Calculated properties

DFT (PBEsol) gives BeCu2GeS4 in C2, #5 (remark: doubtful: it relaxed to a cell whose proportions differ from the given one's by over 8%) a cell volume per atom of 16.8 A^3/atom.

EAM (force field) gives MoAu2 in Immm, #71 a cell volume per atom of 17.3 A^3/atom.

EAM (force field) gives Co5Pd in P-3m1, #164 a cell volume per atom of 11.9 A^3/atom.

r2SCAN meta-GGA predicts that Ag4CuAuTa2Te8 in I-4m2 has a cell volume per atom of 31.7 A^3/atom.

HSE06 hybrid DFT predicts that L12 TiIr3 in Pm-3m (at 2 GPa) has a cell volume per atom of 14.0 A^3/atom. Experimentally, TiIr3 (Pm-3m) at ambient pressure has a volume of 14.21 Å³/atom (diffraction).

DFT (PBEsol) gives W3Ag2Ni in P4/mmm, #123 a cell volume per atom of 14.9 A^3/atom.

MS-B86bl predicts that MgIr2CoC in P4/mmm, #123 has a cell volume per atom of 12.7 A^3/atom.

DFT (PBEsol) predicts that Pt3Ni4Cu in I4/mmm, #139 (at 5 GPa) has a cell volume per atom of 12.1 A^3/atom.

DFT-LDA predicts that Ti2Se in P63/mmc has a cell volume per atom of 16.5 A^3/atom. When Ti2Se (Pnnm) is measured, the volume is 16.46 Å³/atom (diffraction).

DFT (PBEsol) gives Zr3Bi2Sb in Cmcm, #63 (-1.5% uniaxial strain along [010]) a cell volume per atom of 23.7 A^3/atom.

PET-OMAD-S (machine-learned potential) predicts that Ca3Cu2Be2P4 in P-3m1, #164 has a cell volume per atom of 17.0 A^3/atom.

DFT (PBEsol) predicts that TaCo2 in Fd-3m, #227 (at 12 GPa) has a cell volume per atom of 11.7 A^3/atom. Measurements on TaCo2 (Fd-3m) at ambient pressure find a volume of 12.59 Å³/atom (diffraction).

r2SCAN meta-GGA gives SiO2 in Cc a cell volume per atom of 15.1 A^3/atom. Measurements on SiO2 (Cc) find a volume of 14.74 Å³/atom (diffraction).

SevenNet-0 (machine-learned potential) predicts that CuSbAs2 in I-42d (+1.5% biaxial strain in the (001) plane) has a cell volume per atom of 25.2 A^3/atom.

DFT (PBEsol) gives Cs2TlCl5 in I4mm, #107 a cell volume per atom of 35.4 A^3/atom. Experiment gives Cs2TlCl5 (Pnma) a volume of 32.49 Å³/atom (diffraction).

r2SCAN+D3(BJ) gives C6H2Cl2O4 in P21/c (+1% biaxial strain in the (001) plane) a cell volume per atom of 12.2 A^3/atom. When unstrained C6H2Cl2O4 (P21/c) is measured, the volume is 12.31 Å³/atom (100 K, diffraction).

optPBE-vdW predicts that AuBiO2 in P63/mmc has a cell volume per atom of 19.1 A^3/atom.

DFT (PBEsol) gives Hf6Sn2As in P-62m, #189 a cell volume per atom of 20.5 A^3/atom.

PET-MAD-S 1.6 (machine-learned potential) predicts that Ag2ZnSiS2Se2 in C2, #5 has a cell volume per atom of 22.3 A^3/atom.

BEEF-vdW gives Ti5RuFe4 in P4/mmm, #123 (+1.6% uniaxial strain along [110]) a cell volume per atom of 13.4 A^3/atom.

r2SCAN meta-GGA gives V2Co in I4/mcm, #140 a cell volume per atom of 12.4 A^3/atom.

DFT (PBEsol) predicts that Cu4As6N12O in I-43m, #217 (at 3 GPa) has a cell volume per atom of 12.5 A^3/atom.

HSE12s predicts that Zr4Ti2NbBi in Amm2, #38 has a cell volume per atom of 21.2 A^3/atom.

DFT (PBEsol) gives K2HfRuO6 in Fm-3m, #225 (remark: doubtful) a cell volume per atom of 12.5 A^3/atom.